First-principles data

Within rMS-RPBEl, ZnN (F-43m) is found to have a mean atomic volume of 11.9 A^3/atom.
Experimentally, Ca2SnO4 (Pbam) has a volume of 13.02 Å³/atom (diffraction). orthorhombic calcium orthostannate (Pnma) was studied in PBEsol, where its mean atomic volume equals 15.4 A^3/atom.
tetragonal Cr4Al3 (I4/mmm) (+1.6% biaxial strain parallel to (001)) was studied in MACE-MPA-0 (machine-learned potential), where its mean atomic volume equals 13.2 A^3/atom.
hexagonal Hf2RuAl3 (P6_3/mmc) (+1.2% uniaxial deformation along [11-20]) was studied in HSEsol, where its mean atomic volume equals 16.5 A^3/atom.
trigonal InAlB2P4 (P3m1) was studied in PBEsol, where its mean atomic volume equals 16.7 A^3/atom.
As measured, C8H12 (C2/c) at ambient pressure has a volume of 7.89 Å³/atom (133 K, diffraction). Within PET-MAD-S 1.6+D3(BJ) (machine-learned potential), monoclinic C8H12 (C2/c) (6 GPa) is found to have a mean atomic volume of 6.2 A^3/atom.
monoclinic ordered Ga0.5Al0.5As (Cm) was studied in MACE-MPA-0 (machine-learned potential), where its mean atomic volume equals 23.6 A^3/atom.
cubic Cs2RbAsF6 (Fm-3m) was studied in PBEsol, where its mean atomic volume equals 20.7 A^3/atom.
Within HSE06, Lu3PdNi2 (P4/mmm) (+2% biaxial strain in the (100) plane) is found to have a mean atomic volume of 19.4 A^3/atom.
Within PET-OMat-S (machine-learned potential), rhombohedral Si3Mo2C2N3 (R3m) (16 GPa) is found to have a mean atomic volume of 8.5 A^3/atom.
Within PET-OMat-S (machine-learned potential), cubic NaYCo4O8 (F-43m) is found to have a mean atomic volume of 10.7 A^3/atom.
Within HSE06, trigonal Na3BiAs6Se12 (P-3) is found to have a mean atomic volume of 28.6 A^3/atom.